{"formula": "Al₃Ga₂Zn₂(100) surface", "sg": "C2/m, no. 12", "case": "11.4 Å thick layer", "xc": "HSE03", "average DOS within approximately ±0.2 eV of the Fermi level [states/eV per atom]": 0.325}
{"formula": "TlKS₃", "sg": "Cc, no. 9", "case": "Te_S defect (next to 2 S), 1 in every 18 substituted", "xc": "vdW-DF2", "remark": "doubtful: it includes the strain energy of another functional's geometry", "energy of substitution [eV]": 0.48}
{"formula": "β-copper divanadate", "experimental value": "volume 13.30 Å³/atom (diffraction)", "xc": "HSEsol", "remark": "not the ground state", "V/N [Å^3/atom]": 13.1}
{"formula": "AlYLaMg", "sg": "F4̄3m, no. 216", "case": "Ce_La defect, 1 in every 8 substituted", "xc": "PBEsol", "average DOS within approximately ±0.4 eV of the Fermi level [states/eV per atom]": 0.964, "spin polarisation near the Fermi level [%]": 14.53, "net μ_spin per cell [Bohr magnetons]": 0.650, "maximum site-projected spin moment [Bohr magnetons]": 0.536}
{"formula": "ZnRh₅Fe₄(101) surface", "sg": "P4/mmm, no. 123", "case": "11.6 Å thick layer", "xc": "HSE06", "net spin moment [Bohr magnetons per atom]": 1.85}
{"formula": "NiHf₆Te₂", "sg": "P31m, no. 157", "case": "Teᵢ (q = 0) defect, 27-atom host supercell, chemical potentials taken from the elemental phases", "xc": "r²SCAN+rVV10", "remark": "doubtful: it includes the strain energy of another functional's geometry", "E_form [eV]": 2.90}
{"formula": "Ba3SnCl2", "sg": "Immm", "case": "(010) surface, 9.9 Å film", "xc": "MS-B86bl", "work function [eV]": 1.90}
{"formula": "CaZnAsH", "sg": "R-3m", "case": "(11-20) surface, 4.1 Å film", "xc": "HSE06", "film thickness measured between the outermost atomic centers [Å]": 2.389, "separation of the closest pair of atoms [Å]": 1.675}
{"formula": "AuCsTe₂Se(110) surface", "sg": "C2/c, no. 15", "case": "11.6 Å thick layer", "xc": "TPSS", "remark": "doubtful: it includes the strain energy of another functional's geometry", "surface formation energy [J/m2]": 0.19}
{"formula": "AgScBaS₂Se(110) surface", "sg": "Cmcm, no. 63", "case": "3.8 Å thick layer", "xc": "PBEsol", "electron affinity χ [eV]": 3.54}
{"formula": "Nb₃S", "sg": "Pm3̄n, no. 223", "xc": "PET-OMAD-S (machine-learned potential)", "K_0 [GPa]": 161}
{"formula": "BiLu₂O₂", "case": "slab cut parallel to the (101) plane, thickness ≈ 7 Å, indices referred to the ordered cell, La substituted for the outermost Lu", "xc": "PBEsol", "average DOS within approximately ±0.2 eV of the Fermi level [states/eV per atom]": 0.250}
{"formula": "PtRh₂Ru", "sg": "P4mm, no. 99", "xc": "MACE-MPA-0 (machine-learned potential)", "remark": "without LO-TO splitting", "highest Γ-point phonon frequency [1/cm]": 194}
{"formula": "ScNbO₄ (scandium orthoniobate)", "sg": "C2/m, no. 12", "xc": "r²SCAN+D3(BJ)", "formation energy per atom [eV/atom]": -3.35}
{"formula": "TiRhCoSn", "sg": "F-43m", "xc": "PBEsol", "remark": "not the ground state", "lowest optical-branch frequency at the BZ center (negative for an imaginary mode) [1/cm]": 158.8}
{"formula": "La2RuNi3As4", "sg": "C222", "case": "Ga substituting for As (site 2 of 3), 1 in 12", "xc": "PBEsol", "average DOS within approximately ±0.4 eV of the Fermi level [states/eV per atom]": 0.576}
{"formula": "Mo5S6Se4", "sg": "Cm", "case": "sheet, 2 layers", "xc": "HSE06+D3(BJ)", "E_vac − E_VBM [eV]": 5.74}
{"formula": "Ga₅Sr(112̄0) surface", "sg": "P6/mmm, no. 191", "case": "9.1 Å thick layer", "xc": "PBEsol", "remark": "doubtful", "average DOS within approximately ±0.2 eV of the Fermi level [states/eV per atom]": 0.534}
{"formula": "ordered Zr₀.₅Hf₀.₅Pd", "sg": "Cmmm, no. 65", "xc": "r²SCAN+SOC", "V/N [Å^3/atom]": 18.4}
{"formula": "Cd₆TeS₄Se", "sg": "Cm, no. 8", "xc": "HSE06@PBE", "calculated band gap [eV]": 1.18}
{"formula": "ScPt2In", "sg": "Fm-3m", "case": "(110) surface, 11.5 Å film", "xc": "vdW-DF3-opt1", "remark": "doubtful", "average DOS within approximately ±0.2 eV of the Fermi level [states/eV per atom]": 0.468}
{"formula": "Ru₇Sc₄Ge₆", "sg": "Im3̄m, no. 229", "case": "Ir_Ru defect (6-fold site), 1 in every 14 substituted", "xc": "SevenNet-l3i5 (machine-learned potential)", "energy of substitution [eV]": -0.55}
{"formula": "MgS₂O₇ (magnesium disulfate)", "sg": "P1̄, no. 2", "case": "Sb_Mg defect (site 1 of 2), Sb doping level: 25%", "xc": "PBEsol", "net μ_spin per cell [Bohr magnetons]": 1, "maximum site-projected spin moment [Bohr magnetons]": 0.315}
{"formula": "CuIrRu", "case": "slab cut parallel to the (101) plane, thickness ≈ 10 Å, Rh substituted for the outermost Cu", "xc": "HSE06", "calculated band gap [eV]": 0.00}